Computed values

Mg7Ge2Bi2 [P-4m2] by HSE06 => calculated lowest direct bandgap 0.82 eV, calculated E_g^SOC 0.40 eV, volumetric mass density 4.29 g/cc, formation energy with respect to competing phases 21 meV/atom
4H-GaN [P63mc], (11-20) surface by r2SCAN => surface formation energy 1.99 J/m^2
DyCo₂B₂ [I4/mmm, no. 139], (001) facet, another termination, nonmagnetic calculation by r2SCAN => surface formation energy 2.12 J/m^2
Mg₃Ti₄N₇ [C2/m, no. 12] by r2SCAN => compression modulus 231 GPa
Ni₅O₈ [Imm2, no. 44] by r²SCAN+U => site magnetic moment (max.) 1.66 Bohr magnetons, J_s 0.00 T
GeSi7C8 [Pmm2] by r2SCAN => formation energy with respect to competing phases 50 meV/atom
Cu3Au [I4/mmm] by r²SCAN, from the Fermi surface => average Drude plasma frequency 8.16 eV
CaBi₂Te₄ [R3̄m, no. 166] by HSE06 => calculated lowest direct bandgap 1.24 eV
KTb₂AgSe₄ [Cmcm, no. 63] by r²SCAN+rVV10 => shear modulus μ 25 GPa, elastic modulus (E) 64 GPa
KSb₂Se₄ [P1̄, no. 2] by HSE06 => calculated lowest direct bandgap 2.01 eV
AlVS₄ [I222, no. 23], (210) facet by r²SCAN+rVV10 => surface formation energy 0.15 J/m^2
PtSn₃Se₄S₄ [P3̄m1, no. 164] by r²SCAN+rVV10 => volumetric mass density 5.90 g/cc, formation energy with respect to competing phases 60 meV/atom, E_coh 3.74 eV atom⁻¹
ZnMnMo₃O₈ [P6₃mc, no. 186], (101̄0) facet by r²SCAN+U => surface formation energy 1.39 J/m^2
AlSnPO₆ [P312, no. 149] by DD-RSH-CAM with spin-orbit coupling => calculated band gap 5.82 eV
B3 ZnO, temperature: 300, mass of: O, mass: 48.0 by Boltzmann equation in r²SCAN, with O's mass set to 48 => Tr(κ_ph)/3 at T = 300 K from the phonon Boltzmann equation at the r2SCAN level, with one atomic species assigned a different mass 37.71 W/mK, r2SCAN Boltzmann-transport lattice thermal conductivity κ_l along the best-conducting direction at 300 K after mass substitution on one element 37.71 W/mK, r2SCAN BTE phonon thermal conductivity κ_ph in the direction of poorest heat conduction at 300 K, with one element assigned a different mass 37.71 W/mK, κ_L,max/κ_L,min at 300 K (r²SCAN, BTE, mass of one element modified) 1.00, isotopically pure average lattice thermal conductivity at 300 K (r2SCAN, BTE, one element's mass changed) 39.84 W/mK, average frequency-normalised phonon broadening at 300 K from Boltzmann transport in r2SCAN with a modified mass for one element 0.79 %
RbTlEr₄Ta₂W₄O₂₄ [P1̄, no. 2] by r2SCAN => volumetric mass density 5.58 g/cc, formation energy with respect to competing phases 92 meV/atom
Cr₃ReB₈ [Pm, no. 6] by r2SCAN => shear modulus μ 244 GPa, elastic modulus (E) 581 GPa
Ga₂S₃ [R3̄m, no. 166] by HSE06 => HSE06 conduction-band complexity factor 3.4, effective mass m* of electrons along the axis of smallest mass from the HSE06 hybrid functional 0.24 m_0, HSE06 electron effective mass along the heaviest direction 0.31 m_0, assured electron complexity factor (HSE06) 3.4, assured m*_DOS,e (HSE06) 0.59 m_0, minimum direct CB1–CB2 splitting near the CBM (HSE06, up to 5 eV) 3.02 eV
TaBeB [P6̄m2, no. 187] by r2SCAN => compression modulus 255 GPa
ScAsS [P3m1], spin-orbit: if heavy by linear response in r²SCAN => electron-phonon coupling constant 0.36
MoSI [F4̄3m, no. 216] by r2SCAN => shear modulus μ 34 GPa, elastic modulus (E) 83 GPa
BiNbO4 [Pnna] by r²SCANh => atomic volume 13.9 Å^3/atom; vs expt.: volume = 13.83 Å³/atom (diffraction)
Li₆Zn₁₃O₁₆ [P4̄3n, no. 218] by DD-r²SCANH with spin-orbit coupling => calculated band gap 4.26 eV
beta-PbTeO₃, temperature: 300 by Boltzmann equation in the hybrid HSE06 => mean relative phonon linewidth at 300 K (BTE, HSE06) 9.86 %
ZrSnTe₃ [Fddd, no. 70], temperature: 600, bands: hse06, carriers: holes, doping: 19 by strained cells' levels (r²SCAN, without spin-orbit coupling) => hole deformation potential 2.3 eV
SrTiSiO₅ [C2/c, no. 15] by PBE0 => calculated lowest direct bandgap 5.41 eV, volumetric mass density 4.17 g/cc
MgCdI₄ [R3̄m, no. 166] by HSE06+D3 => calculated lowest direct bandgap 3.62 eV, volumetric mass density 5.37 g/cc, formation energy with respect to competing phases 3 meV/atom
Au₄Be₃ [Im3̄m, no. 229] by PBEsol => atomic volume 13.8 Å^3/atom
CoGaAl [Pnma, no. 62], (212) facet, nonmagnetic calculation by r2SCAN => electron work function 4.66 eV
CaMgSnO4 [P21/c] by r2SCAN => volumetric mass density 5.12 g/cc, formation energy with respect to competing phases 27 meV/atom, E_coh 5.24 eV atom⁻¹
Rb₅Li₈Mg₆H₈F₁₇ [Amm2, no. 38] by r²SCAN+rVV10 => shear modulus μ 47 GPa, elastic modulus (E) 113 GPa
BeGaBSe₄ [I4̄, no. 82] by r²SCAN+rVV10 => shear modulus μ 41 GPa, elastic modulus (E) 102 GPa